Computed values

| crystal | space group | system | theory | remark | result | experimental value |
|---|---|---|---|---|---|---|
| Ag<sub>2</sub>CdGeTe<sub>4</sub> | I-4 | - | PET-MAD-S 1.6 (machine-learned potential) | - | average volume per atom 32.3 Å³ per atom | - |
| CdHf<sub>3</sub>N<sub>4</sub> | Pm-3m | - | PET-MAD-S 1.6 (machine-learned potential) | without LO-TO splitting | ω<sub>max</sub>(Γ) 542 1/cm | - |
| SrS (strontium monosulfide) | R3m | - | HSE06 | - | average volume per atom 27.7 Å³ per atom | SrS (Fm-3m): volume 27.26 Å³/atom (diffraction) |
| SrCu<sub>2</sub>GeP | I4mm | at the lattice parameters of SrPd<sub>2</sub>GeP | r2SCAN | - | phonon-induced electrical resistivity parallel to the basal plane at 300 K 29.71 μΩ-cm; phonon-limited resistivity along the c axis at 300 K 29.81 μΩ-cm; dimensionless electron–phonon coupling λ<sub>el</sub>-ph 0.466; average distance an electron travels between collisions at 300 K 7.050 nm | - |
| ordered LiI<sub>0.25</sub>Cl<sub>0.25</sub>Br<sub>0.5</sub> | I-4 | - | r2SCAN | - | volumetric mass density 2.838 g/cc; average nearest-neighbor distance 2.480 Å; length of lattice vector a 5.919 Å; c 11.69 Å; avg. distance from Cl to its 4 NNs 2.403 Å; avg. distance from I to its 4 NNs 2.736 Å | - |
| Cd2Hg2ZnS5 | Cm | - | PET-MAD-S 1.6 (machine-learned potential) | without LO-TO splitting | ω<sub>max</sub>(Γ) 310 1/cm | - |
| CaPt2Sn | P4/mmm | - | PET-OMat-S (machine-learned potential) | - | average volume per atom 19.6 Å³ per atom | - |
| Hf<sub>2</sub>CN<sub>4</sub> | P-3m1 | ε_[0001] = -1%, uniaxial | SCAN | - | calculated band-gap energy 2.77 eV | - |